Simulation summary

- SnSrHf2O6 (Amm2): SevenNet-0+D3(BJ) (machine-learned potential) mean atomic volume 14.1 Å3/atom
- hessite (silver telluride), +0.8% equibiaxial strain in (010): PET-OMat-S (machine-learned potential) mean atomic volume 23.7 Å3/atom; vs measured: unstrained Ag2Te (P21/c): volume = 22.58 Å³/atom (295 K, diffraction)
- PtNiSi2 (P21): CHGNet 0.3.0 (machine-learned potential) mean atomic volume 14.0 Å3/atom
- PbSnSb2 (R3m, No. 160), under 3 GPa: vdW-DF-C09 mean atomic volume 35.1 Å3/atom
- CdZn2S3 (Imm2, No. 44), -0.5% equibiaxial strain in (100): PBE mean atomic volume 21.8 Å3/atom
- β-tin (I41/amd, No. 141): GFN1-xTB (tight binding) mean atomic volume 22.2 Å3/atom; vs measured: volume = 27.06 Å³/atom (298 K, diffraction)
- K2Li3GaO4 (P21/c), -0.8% biaxial strain in the (001) plane: PBE mean atomic volume 12.7 Å3/atom
- AlGa3N4 (Pm-3m): PBE mean atomic volume 9.4 Å3/atom
- rock salt calcium telluride (Fm-3m, No. 225): MACE-MPA-0+D3(BJ) (machine-learned potential) mean atomic volume 31.1 Å3/atom; vs measured: volume = 31.93 Å³/atom (diffraction)
- Ti4VCN4 (Immm), +0.8% biaxial strain in the (001) plane: PBEsol mean atomic volume 9.3 Å3/atom
- CdWMoO6 (P-421m, No. 113): rev-vdW-DF2 mean atomic volume 12.4 Å3/atom
- Na2OsS4 (P-62m, No. 189): SevenNet-l3i5 (machine-learned potential) mean atomic volume 20.6 Å3/atom